DFT results

Crystal	Space group	System	lab value	Theory	Remark	Result
PbS3SnZn	I4mm, #107	-	-	PET-OMAD-S (machine-learned potential)	-	volume 22 Å³/atom
rock salt BN	-	-	BN (F-43m): volume = 5.91 Å³/atom (diffraction)	PET-OMAD-S (machine-learned potential)	-	volume 5 Å³/atom
B3LuO6	C2, #5	-	-	PBE	-	lowest optical phonon at the zone centre (negative if imaginary) 123.4 cm⁻¹
N3NbZr2	I4/mmm, #139	+0.5% [001] uniaxial strain	-	PBE	-	density of states within about 0.2 eV of the Fermi level 0.404 states/eV per atom; energy relative to the unstrained cell 0.411 meV/atom; uniaxial stress, positive in tension 2.378 GPa
NbSi2Ti	P4/mmm, #123	-	-	PBEsol	doubtful: it includes the strain energy of another functional's geometry	formation energy -0.4 eV/atom
tetragonal AgI	P4/nmm	+1.5% biaxial strain in the (001) plane	-	PBE+D3	-	energy relative to the unstrained cell 0.566 meV/atom; mean in-plane stress, positive in tension 0.167 GPa
Ga6HfW	C2/m, #12	-	-	r2SCAN	-	density of states within about 0.2 eV of the Fermi level 0.272 states/eV per atom
AlGa5P6	Cm, #8	-	-	PBEsol	-	hole mass (harmonic mean over directions) 0.226 m_e
O8Sc2TaV	I-4, #82	(001) in-plane biaxial strain of +3%	-	PET-MAD-S 1.6 (machine-learned potential)	-	energy relative to the unstrained cell 20.88 meV/atom; mean in-plane stress, positive in tension 9.588 GPa
MoSe8Sn2V	P2/m, #10	-	-	r2SCAN	-	density of states within about 0.4 eV of the Fermi level 0.534 states/eV per atom
Gd5Pb3Sn	P63/mcm, #193	-	-	PBE+U	-	theoretical gap between filled and empty bands at the mesh's k-points, which can be wider than the band gap (0 if under 0.1 eV) 0.00 eV
Cr3Si-type PtTi3	-	+3% [111] uniaxial strain	unstrained PtTi3 (Pm-3n): volume = 15.91 Å³/atom (diffraction)	PBE	-	volume 16 Å³/atom
GeIrPdSi	Pm, #6	(100) in-plane biaxial strain of +2.4%	-	PBE	-	density of states within about 0.2 eV of the Fermi level 0.163 states/eV per atom
Ag2AuSn	P3m1	on the lattice of Ag2CuSn	-	LDA	-	mean Fermi velocity 9.875 10⁵ m/s
MoO12W3	P4mm, #99	under an applied pressure of 16 GPa	-	PBEsol	-	lattice constant a 7.336 Å; lattice constant c 3.817 Å; density 6.786 g/cm³; mean distance to the nearest neighbour 1.791 Å; longest distance from Mo to its first shell of neighbours 1.852 Å; change in volume -7.641 %
Br6PbTi	-	atomically thin sheet, uniaxial strain of +1.6% parallel to the shortest primitive vector	-	PBE	-	ionization energy 6.6 eV
Ag3AsSe3	R3c	-	-	r2SCAN+D4	-	mean electron effective mass 0.40 m_e
Ti2SSe3	-	sheet	-	PBEsol	-	work function 5.5 eV
Be2Ge	Fm-3m, #225	(110) in-plane biaxial strain of +2.25%	-	r2SCAN	without LO-TO splitting	highest zone-center phonon frequency 369 cm-1
Ga4N5Y	C2/m, #12	-	-	r2SCAN	-	mean electron effective mass 0.17 m_e
SSeZn2	R3m, #160	-	-	LDA	doubtful: it includes the strain energy of another functional's geometry	energy relative to the P3m1 structure -1.24 meV/atom
AlAsBiGa	I212121, #24	-	-	LDA	-	bulk modulus 58 GPa
demicheleite-(I) (BiIS)	-	-	BiIS (Pnma): highest zone-centre phonon = 284 cm⁻¹ (film, Raman)	r2SCAN+D4	without LO-TO splitting	highest zone-center phonon frequency 295 cm-1
CsCl-type BrCs	Pm-3m, #221	-	Poisson's ratio = 0.262 (CsCl type, single crystal, 298 K, Hill average of single-crystal constants, ultrasonic pulse), longitudinal speed of sound = 2.491 km/s (CsCl type, single crystal, 286 K, Hill average of single-crystal constants, ultrasonic pulse), transverse speed of sound = 1.413 km/s (CsCl type, single crystal, 286 K, Hill average of single-crystal constants, ultrasonic pulse), Debye temperature = 145 K (single crystal)	r2SCAN	-	Poisson's ratio (Hill average) 0.247; longitudinal speed of sound in a polycrystal 2.537 km/s; transverse speed of sound in a polycrystal 1.471 km/s; elastic Debye temperature 141.5 K
WSeS	P-3m1	-1.2% uniaxial strain along [1-100]	-	PBE+D3(BJ)	-	mean transverse strain 0.200 %
TaCo6Ge6	P6/mmm	-2% uniaxial strain along [1-100]	-	PBE	-	density of states within about 0.4 eV of the Fermi level 0.769 states/eV per atom; energy relative to the unstrained cell 4.589 meV/atom; uniaxial stress, positive in tension -5.565 GPa
CaCrFeO4	Pmmn, #59	-	-	PBE+U	-	volume 12 Å³/atom
BrClH2Sr2	P4mm, #99	+0.8% [100] uniaxial strain	-	HSE06@PBE	-	theoretical band gap 5.0 eV
CuGaO2	P3m1, #156	-	-	revPBE	doubtful: the average over energy may be far from the value at the Fermi level itself, and can even change the other way	density of states within about 0.2 eV of the Fermi level 0.446 states/eV per atom
GeSi5	Imm2, #44	-	-	r2SCAN	doubtful: it includes the strain energy of another functional's geometry	formation energy 0.0 eV/atom
Al6Co2Pt	P4/mmm, #123	under an applied pressure of 2 GPa	-	SevenNet-l3i5 (machine-learned potential)	-	volume 16 Å³/atom
cubic double perovskite AgBr6Rb2Sb	-	-	-	LAK	doubtful: it includes the strain energy of another functional's geometry	formation energy -1.3 eV/atom